[DFT (LDA)] Fe2Co2Pt [I4mm]: volume = 11 Å³ per atom
[PET-OMat-S (machine-learned potential)] Bi1 O6 Sc2 Ti1 [R32, No. 155], P = 2 GPa: volume = 13 Å³ per atom
[Tersoff (force field)] wurtzite SiGe [P63mc, No. 186], [1-100] axis strained uniaxially by -0.75%: volume = 21 Å³ per atom
[DFT (PBEsol)] O8 Si3 Sn1 [P2/m, No. 10]: volume = 9 Å³ per atom
[DFT (r2SCAN)] zirconium orthogermanate (ZrGeO4) [Pmmn, No. 59]: volume = 11 Å³ per atom [experiment: ZrGeO4 (I41/a): volume 10.41 Å³/atom (diffraction)]
[MACE-MPA-0 (machine-learned potential)] CoNiTi2O6 [R3], +1.5% uniaxial strain along [0001]: volume = 11 Å³ per atom
[DFT (PBEsol)] Ge1 Ir3 Pt1 Si3 [Pm, No. 6], [010] axis strained uniaxially by +2.4%: volume = 15 Å³ per atom
[DFT (LDA)] ilmenite-type LiTaO3 [R-3]: volume = 11 Å³ per atom [experiment: LiTaO3 (R3c): volume 10.57 Å³/atom (293 K, diffraction)]
[PET-OMAD-S (machine-learned potential)] Cd6 S2 Se3 Te1 [Cm, No. 8]: volume = 26 Å³ per atom
[DFT (PBE)] β-silver mercuric iodide: volume = 40 Å³ per atom [experiment: volume 36.01 Å³/atom (diffraction)]
[PET-OMAD-S (machine-learned potential)] Be1 Pb2 S2 Se1 [P3m1, No. 156]: volume = 22 Å³ per atom
[DFT (LDA)] beta-GaS [P63/mmc], -0.75% biaxial strain in the (0001) plane: volume = 20 Å³ per atom [experiment: unstrained GaS (P63/mmc): volume 21.57 Å³/atom (diffraction)]
[DFT (PBE)] ScFe10Si2 [Immm]: volume = 12 Å³ per atom
[DFT (PBE)] CdZn2O3 [P3m1]: volume = 14 Å³ per atom
[WC] Hf1 S5 W1 [I4mm, No. 107], P = 1 GPa: volume = 34 Å³ per atom
[optB88-vdW] P2 Se1 Te1 [R-3m, No. 166]: volume = 22 Å³ per atom
[PET-OMat-S (machine-learned potential)] rhombohedral BiAlO3 [R3c, No. 161], P = 2.5 GPa: volume = 11 Å³ per atom
[PET-OMat-S (machine-learned potential)] murdochite-type Ni6MnO8 (remark: not the ground state): volume = 10 Å³ per atom [experiment: volume 9.60 Å³/atom (diffraction)]
[DFT (PBE)] Mg1 Te2 Zn1 [R3m, No. 160]: volume = 33 Å³ per atom
[DFT (LDA)] Al2SeS [P-6m2]: volume = 23 Å³ per atom
[PET-OMAD-S (machine-learned potential)] Be2 S3 Se2 Zn3 [R3m, No. 160], (0001) biaxial strain, ε = -1.5%: volume = 18 Å³ per atom
[DFT (LDA)] ruthenium monoaluminide (RuAl) [P213, No. 198]: volume = 13 Å³ per atom [experiment: RuAl (Pm-3m): volume 13.39 Å³/atom (diffraction)]
[DFT (PBEsol)] Ag1 Se1 Te1 Zr1 [R3m, No. 160], P = 6 GPa: volume = 21 Å³ per atom
[DFT (PBE)] CuBO2 [I-42d]: volume = 8 Å³ per atom
[MACE-MPA-0 (machine-learned potential)] Si8 Ti7 Zr1 [Pmmm, No. 47], [100] axis strained uniaxially by +1%: volume = 15 Å³ per atom
[PBE+U] MnCo2Zn7O10 [P3m1]: volume = 13 Å³ per atom
[DFT (PBE)] Nb1 O7 Y3 [Cmmm, No. 65], P = 20 GPa: volume = 12 Å³ per atom
[DFT (PBEsol)] Al2 Mn1 [Fm-3m, No. 225]: volume = 17 Å³ per atom
[DFT (PBEsol)] Hf1 O4 Sn1 [P-421m, No. 113]: volume = 12 Å³ per atom
[DFT (LDA)] NaCl-type lanthanum monosulphide: volume = 24 Å³ per atom [experiment: volume 24.24 Å³/atom (diffraction)]
[revPBE+D3(BJ)] C1 Si5 Sn2 [Cmm2, No. 35], [010] axis strained uniaxially by -0.75%: volume = 20 Å³ per atom
[DFT (PBEsol)] Al5 Cu1 [P-3m1, No. 164]: volume = 15 Å³ per atom